At the r²SCAN level, a (11-20) surface slab of KNaGe2As2 (about 8 Å thick) shows a CBM depth below vacuum of 2.64 eV.

At the HSE level, ZrTiSn(100) surface (No. 139) (4.0 Å film) (remark: doubtful) shows a workfunction of 3.78 eV.

At the GGA-PBEsol level, a neutral Mo vacancy (VMo) in MoPd4 (No. 166) (35-atom cell, Pd-rich) shows a formation enthalpy of 1.24 eV.

At the PBEsol+SOC level, CoNi3(11-20) surface (No. 166) (3.7 Å film) shows a density of states within about 0.2 eV of the Fermi energy of 1.593 states/eV per atom, a maximum atom-resolved spin moment of 1.938 Bohr magnetons and a max. abs. orbital moment on a single atom of 0.100 Bohr magnetons.

According to TM, P substituting for S (PS) (5-fold site) in LaAuS2 (No. 57) (1 in 16) has a net spin magnetic moment per cell of 0.997 Bohr magnetons and a maximum atom-resolved spin moment of 0.152 Bohr magnetons.

At the r²SCAN level, MnBiS2Br (C2/m) (remark: not the ground state) shows a cell parameter a of 12.73 Å, a b-axis lattice constant of 3.937 Å and a lattice constant c of 9.528 Å. When it is measured, a = 12.767, b = 3.947, c = 9.574 Å (on the paper's own axes).

At the HSE06+D3(BJ) level, ordered HfS0.75Se1.25 (No. 156) shows a computed widest gap in the density of states around E_F of 1.074 eV and a computed energy separation between the highest filled and lowest empty states of 1.074 eV.

According to MACE-MPA-0 (machine-learned potential), Y2TiMnGa2B (Cm) has a bulk modulus B of 59 GPa.

According to MS1, NbW3 (No. 225) has a density of states within about 0.4 eV of the Fermi energy of 0.404 states/eV per atom.

At the PBE0@PBE level, N substituting for O (NO) (site 2 of 6) in ordered Mg0.5Zn0.5O (No. 6) (1 in 16) shows a computed widest gap in the density of states around E_F of 2.739 eV, a computed energy separation between the highest filled and lowest empty states of 2.739 eV, a net spin magnetic moment per cell of 1 Bohr magnetons and a maximum atom-resolved spin moment of 0.244 Bohr magnetons. When Mg0.5Zn0.5O (alloy) is measured, the band gap is 4.5 eV (film, metastable solid solution).

According to r²SCAN+SOC, a (001)-oriented surface of strontium polonide (SrPo) (No. 225) (16.9 Å film) has an E_surf of 0.31 J m-2.

At the GGA-PBEsol level, CuAg3Ge2S6 (No. 1) shows an E_f of -0.26 eV per atom.

According to r²SCAN, ordered SrSe0.8Te0.2(001) surface (No. 87) (9.4 Å film) has an ionization potential (IP) of 4.69 eV.

At the GGA-PBEsol level, a neutral Ag-on-Co antisite (AgCo) in CoAgCu3 (No. 107) (25-atom cell, from the pure elements) shows a formation enthalpy of 0.07 eV.

According to vdW-DF3-opt1, Ni substituting for Pd (NiPd) in ZrPdAl5 (No. 123) (1 in 4) has a density of states within about 0.4 eV of the Fermi energy of 0.390 states/eV per atom.

At the r²SCAN level, Ge substituting for P (GeP) (site 2 of 2) in Al7P4As3 (No. 146) (1 in 12) shows a cell parameter a of 10.45 Å, a lattice constant c of 9.634 Å, an average nearest-neighbor distance at the 4-coordinate dopant site of 2.438 Å and a relative change in volume per atom of 0.784 %.

At the r²SCAN+SOC level, a neutral C vacancy (VC) (next to 3 Hf and 3 Ti) in TiHf2C2N (No. 156) (24-atom cell) shows a density of states within about 0.4 eV of the Fermi energy of 0.256 states/eV per atom.

At the vdW-DF-C09 level, a neutral Al-on-Sb antisite (site 2 of 2) in Ga5AlN3Sb3 (Cm) (36-atom cell, from the pure elements) (remark: doubtful: it includes the strain energy of another functional's geometry) shows a formation enthalpy of 1.45 eV.

At the HSE level, La2PtZn3Ga4 (P-4m2) shows a density of states within about 0.4 eV of the Fermi energy of 0.355 states/eV per atom.

According to HSE, chalcopyrite zinc silicon diphosphide has a mean atomic volume of 19.0 A^3/atom.

According to GW (G0W0 from r²SCAN), magnesium diiodide (MgI2) (No. 156) has a computed VBM–CBM gap of 5.51 eV.

According to MS1, CoPt3Ni2(100) surface (No. 12) (12.9 Å film) has a net magnetization of 0.84 μ_B/atom.

At the optB88-vdW level, the (100) surface of CaO3 (Aea2) (11.3 Å film) shows an ionization potential (IP) of 4.51 eV.

According to optB86b-vdW, Fe substituting for Cu (FeCu) in CaCu3Ir4O12 (No. 204) (1 in 6) has a net spin magnetic moment per cell of 0.041 Bohr magnetons and a maximum atom-resolved spin moment of 0.477 Bohr magnetons.

According to r²SCAN, Rh substituting for Co (RhCo) in Zr2CoNiSb2 (No. 43) (1 in 4) has a cell parameter a of 8.659 Å, a b-axis lattice constant of 8.657 Å, a lattice constant c of 12.24 Å, an average nearest-neighbor distance at the 8-coordinate dopant site of 2.701 Å and a relative change in volume per atom of 1.593 %.

According to r²SCAN, CaCuBi(10-10) surface (No. 186) (15.9 Å film) has a CBM depth below vacuum of 3.74 eV.

At the r²SCAN level, a neutral In-on-As antisite (InAs) (site 2 of 3) in InAl4As3Sb2 (No. 8) (30-atom cell, from the pure elements) (remark: doubtful) shows a formation enthalpy of 3.35 eV.

At the GGA-PBEsol level, RaI4(100) surface (No. 2) (17.4 Å film) shows an E_surf of 0.17 J m-2.

According to r²SCAN, Rb substituting for Cs (RbCs) in CsPbAs (No. 8) (1 in 12) has a cell parameter a of 7.585 Å, a b-axis lattice constant of 4.389 Å, a lattice constant c of 7.290 Å, an average nearest-neighbor distance at the 3-coordinate dopant site of 3.418 Å and a relative change in volume per atom of -0.509 %.

According to r²SCAN, NbAgGe2 (No. 129) has a mean atomic volume of 16.8 A^3/atom.

According to GGA-PBEsol, YRh4Ge2 (P42/mnm) has a mean atomic volume of 15.8 A^3/atom.

At the GGA-PBEsol level, Mg5Bi(10-10) surface (No. 155) (6.4 Å film) (remark: doubtful) shows a density of states within about 0.2 eV of the Fermi energy of 0.404 states/eV per atom.